Task: estimate the DFT (PBEsol) result for Cd2TiSnO6 (R3) (+1.6% biaxial strain in the (0001) plane, other dimensions held).
Answer: energy relative to the unstrained cell 6.291 meV/atom and mean in-plane stress, positive in tension 6.183 GPa

Q: What does r²SCAN+D3(BJ) give for PbHgS2 (R3m) (external pressure of 3 GPa)?
A: The volume is 22.5 Å³/atom.

Q: What does PBE+U give for Na2Cr9O19 (C2/m)?
A: The lattice constant a is 12.19 Å, the lattice constant b is 3.824 Å, the lattice constant c is 15.04 Å and the β of the conventional cell is 104.4 °.

Task: estimate the DFT (PBE) result for TiVO4 (Cm) ([010] axis strained uniaxially by +2%).
Answer: lattice constant a 12.05 Å, lattice constant b 3.828 Å, lattice constant c 6.502 Å, density 3.757 g/cm³, mean distance to the nearest neighbour 1.840 Å and shortest distance from Ti to its first shell of neighbours 1.773 Å

Task: estimate the PET-OMat-S (machine-learned potential) result for Cd2AsCl (P3m1) (under biaxial strain of +2% in the (0001) plane, other dimensions fixed).
Answer: energy relative to the unstrained cell 6.597 meV/atom and mean in-plane stress, positive in tension 1.585 GPa

Q: What does DFT (PBE) give for a 2D sheet of boron nitride (biaxial strain ε_∥ = +1%)?
A: The lowest optical phonon at the zone centre (negative if imaginary) is 803.4 cm⁻¹.

Task: estimate the PET-OMat-S (machine-learned potential) result for NbPtNi (Imm2).
Answer: shear modulus (Hill average) 84.79 GPa, Young's modulus (Hill average) 224.9 GPa, Poisson's ratio (Hill average) 0.326, longitudinal speed of sound in a polycrystal 5.027 km/s, transverse speed of sound in a polycrystal 2.552 km/s and elastic Debye temperature 347.3 K

When HfC (Fm-3m) is measured, the formation enthalpy is -1.193 eV/atom (B1, 298 K).
Q: What does DFT-LDA give for rock-salt hafnium(IV) carbide?
A: The formation energy is -1.02 eV/atom.

Task: estimate the MACE-MPA-0 (machine-learned potential) result for IrAgCuAl9 (P4mm) (+1.5% isotropic strain within the (001) plane).
Answer: energy relative to the unstrained cell 2.911 meV/atom and mean in-plane stress, positive in tension 1.978 GPa

Q: What does r2SCAN meta-GGA give for Cu3In2AlO6 (C2/m)?
A: The electron effective mass is 0.53 m_e.

As measured, unstrained MoTe2 (2H, P63/mmc) has a band gap of 0.88 eV (300 K, infrared measurement at ambient conditions).
Q: What does HSE06@PBE give for 2H-molybdenum(IV) telluride (+2% isotropic strain within the (0001) plane)?
A: The computed band gap is 0.97 eV.

Task: estimate the DFT (PBEsol) result for C54-titanium disilicide (external pressure of 16 GPa).
Answer: longest distance from Si to its first shell of neighbours 2.679 Å and change in volume -8.356 %

Task: estimate the MACE-MPA-0 (machine-learned potential) result for Cd3SiS (P3m1) (remark: doubtful: it relaxed to a cell whose proportions differ from the given one's by over 8%; without LO-TO splitting).
Answer: highest zone-center phonon 211 cm-1

Task: estimate the PET-OMat-S (machine-learned potential) result for CoPt2NiGe4 (Pm).
Answer: lowest optical phonon at the zone centre (negative if imaginary) 70.53 cm⁻¹

Q: What does MACE-MPA-0 (machine-learned potential) give for ZnHgSSe (R3m) ([11-20] axis strained uniaxially by -1%)?
A: The volume is 25.2 Å³/atom.

Q: What does PET-OMat-S (machine-learned potential) give for TiNbRu2 (P4/mmm) (-2.25% axial strain along [110] at fixed cross-section)?
A: The energy relative to the unstrained cell is 7.942 meV/atom and the uniaxial stress, positive in tension is -7.557 GPa.